Simulation summary

With HSE06 hybrid DFT, we obtain for Y3AlSe6 (Cmc21) a calculated Eg of 2.66 eV.

Calculations on TmBi2O4I (P4/mmm) with HSE06 hybrid DFT (remark: 4f levels left out) yield a calculated lowest direct bandgap of 2.83 eV.

Calculations on Sr3P3N7 (P2/c) with r2SCAN meta-GGA yield a net magnetization of 0.00 Bohr magnetons per atom.

Calculations on a (103)-oriented ditantalum boride surface (I4/m) with r2SCAN meta-GGA yield a workfunction of 4.40 eV.

Calculations on InAsTe3 (Pnma) with r²SCAN+rVV10 yield a net magnetization of 0.00 Bohr magnetons per atom.

With r²SCAN+rVV10, we obtain for Hf3Sn (P42/n) an atomic volume of 22.3 Å³ per atom.

With r2SCAN meta-GGA, we obtain for MnZr15O32 (P1) (remark: without LO-TO splitting) a highest Γ-point phonon frequency of 780 cm⁻¹.

When InS (Pnnm) is measured, the band gap is 1.9 eV (single crystal, 300 K, optical measurements). With an optimally tuned hybrid with spin-orbit coupling, we obtain for InS (P63/mmc) a calculated Eg of 2.03 eV.

With r2SCAN meta-GGA, we obtain for Cu2ZnSiTe2S2 (C2) an atomic volume of 21.9 Å³ per atom.

With r²SCAN+rVV10, we obtain for SbI3Cl8 (P-1) a net magnetization of 0.00 Bohr magnetons per atom.

Calculations on a (10-11)-oriented Hf3Nb2Ga3 surface (P63/mcm) with r2SCAN meta-GGA yield a surface formation energy of 2.33 J/m^2.

Calculations on Cu3NbTe2Se2 (Cmm2) with HSE06 hybrid DFT yield a calculated Eg of 1.60 eV.

With r²SCAN+rVV10, we obtain for NaTaSb2 (R-3m) a mass per unit volume of 7.65 g cm⁻³, an energy relative to competing phases of 154 meV/atom, a cohesion energy of 3.94 eV/atom and an electronic DOS g(EF) of 0.36 per eV per atom.

Calculations on a (112)-oriented BaPdSn3 surface (I4mm) with r2SCAN meta-GGA yield a r2SCAN molecular adsorption energy of CO2 of -0.44 eV.

With r2SCAN meta-GGA, we obtain for a (021)-oriented Na3GdI2Br4 surface (C2) a surface formation energy of 0.17 J/m^2.

Calculations on PrAgAl (Imm2) with r2SCAN meta-GGA yield an average vacancy-set energy of 1.67 eV.

With r2SCAN meta-GGA, we obtain for TaNb6Sb (Pm-3) an average vacancy-set energy of 3.35 eV.

With r2SCAN meta-GGA, we obtain for a (100)-oriented Sc5VRu6 surface (Cmmm) a workfunction of 4.06 eV.

Calculations on a (10-11)-oriented 1H-CaAlSi surface with r2SCAN meta-GGA (remark: on the Al side of (10−11), next to Al and Ca) yield an Ea(H2(g) dissociative adsorption, r2SCAN) of 0.253 eV, a kinetic barrier to dissociation of surface-bound H2 with the r2SCAN meta-GGA of 0.35 eV and a r2SCAN TS energy for H2 dissociation relative to the gas-phase molecule and clean surface of 0.25 eV.

With the study of adsorption in HSE06 (starting from r²SCAN's structures), we obtain for the (103) surface of SrRh2As2 (I4/mmm) an E_ads(H) from HSE06 of -0.19 eV, an E_ads of CO (HSE06) of -1.366 eV and a HSE06-calculated ΔE_H* − ΔE_CO* of 1.17 eV.

With RPBE, we obtain for a (103)-oriented LaMn2Ge2 surface (I4/mmm) an energy of hydrogen adsorption with the revised Perdew–Burke–Ernzerhof (RPBE) functional of 0.03 eV, an energy of chlorine adsorption with the revised Perdew–Burke–Ernzerhof (RPBE) functional of -1.66 eV and a RPBE adsorption energy of H relative to that of Cl of 1.69 eV.

With r2SCAN meta-GGA, we obtain for Np2Ir3Ge (P63/mmc) a mass per unit volume of 17.35 g cm⁻³, an energy relative to competing phases of -23 meV/atom, a cohesion energy of 6.46 eV/atom and an electronic DOS g(EF) of 0.60 per eV per atom.

With r²SCAN+rVV10, we obtain for the (11-20) surface of HoAgSeS (P3m1) (remark: 4f levels left out) an ionisation energy I at the semilocal level of 5.32 eV and an electron affinity Eea calculated with a semilocal XC functional of 3.10 eV.

With r2SCAN meta-GGA, we obtain for a (132)-oriented CaY5Ag6 surface (Cmmm) a surface formation energy of 1.01 J/m^2.